DFT results

We ran DFT (r2SCAN) on Ce3(BO3)S3 [P-1] and found that its μ_0M_s is 0.19 T.

When Sr3V5S11 [C2/c] is calculated with DFT (r2SCAN), the μ_0M_s is 0.21 T.

When Ca2LaRhO6 [P2_1/c] is calculated with DFT (r2SCAN), the μ_0M_s is 0.17 T and the P(EF) is -100 %.

When Tl2CdNp3O12 [C2/m] is calculated with r2SCAN+U, the μ_0M_s is 0.035 T.

We ran DFT (r2SCAN) on Fe4Pd15Bi [P4/mmm] and found that its μ_0M_s is 0.70 T and its P(EF) is -51 %.

When La10Bi3Sb3 [P-62m] is calculated with r2SCAN+rVV10, the μ_0M_s is 0.069 T and the P(EF) is 2 %.

When CsIrHF6 [P1] is calculated with DFT (r2SCAN), the μ_0M_s is 0.078 T.

We ran DFT (r2SCAN) on LaMn2Pt3 [P6/mmm] and found that its μ_0M_s is 0.88 T and its P(EF) is -20 %.

When Ni5IrPt6 [Immm] is calculated with DFT (r2SCAN), the μ_0M_s is 0.52 T and the P(EF) is -39 %.

When Fe5IrSi2 [P-4m2] is calculated with DFT (r2SCAN), the μ_0M_s is 1.46 T and the P(EF) is -26 %.

When InVSbF6 [P3] is calculated with r2SCAN+U+rVV10, the μ_0M_s is 0.24 T.

We ran r2SCAN+rVV10 on Cr2ZrTe4 [C2/m] and found that its μ_0M_s is 0.49 T and its P(EF) is 67 %.

We ran DFT (r2SCAN) on Rb2EuP4O12 [I-4] and found that its μ_0M_s is 0.28 T.

We ran DFT (r2SCAN) on NiRh3Ga2 [P4/mmm] and found that its μ_0M_s is 0.28 T and its P(EF) is -62 %.

We ran DFT (r2SCAN) on CeMnNi4 [F-43m] and found that its μ_0M_s is 0.71 T and its P(EF) is -49 %. When it is measured, the net moment is 0.823 μB/atom (at 2 K, by magnetisation measurements).

When Co5NiGa6 [Cmmm] is calculated with DFT (r2SCAN), the μ_0M_s is 0.001 T and the P(EF) is 3 %.

When K2Au2USe4 [C2/m] is calculated with r2SCAN+rVV10, the μ_0M_s is 0.10 T.

When LaYCo4P4 [P4/mmm] is calculated with DFT (r2SCAN), the μ_0M_s is 0.25 T and the P(EF) is 14 %.

We ran r2SCAN+U on AuNp(PO4)2 [P-1] and found that its μ_0M_s is 0.11 T.

When UAmS3 [Pnma] is calculated with DFT (r2SCAN), the μ_0M_s is 0.91 T and the P(EF) is 100 %.

We ran DFT (r2SCAN) on Li5IrO6 [C2/m] and found that its μ_0M_s is 0.23 T and its P(EF) is 100 %.

We ran DFT (r2SCAN) on Ba2SrAu [Cmcm] and found that its μ_0M_s is 0.022 T and its P(EF) is 26 %.

When NiCoSe2 [P-4m2] is calculated with r2SCAN+rVV10, the μ_0M_s is 0.012 T and the P(EF) is 13 %.

When SrMoF6 [P312] is calculated with r2SCAN+U, the μ_0M_s is 0.17 T.